First-principles data

K2NiF4-type Sr2SnO4 (space group I4/mmm, no. 139) by PBE => V/N 15.7 Å3/atom
H2O (space group P42nm, no. 102), +2.4% strain applied along the [001] axis by r2SCAN+D3(BJ) (remark: doubtful) => V/N 5.9 Å3/atom; vs experiment: unstrained H2O (R-3): volume = 8.45 Å³/atom (diffraction)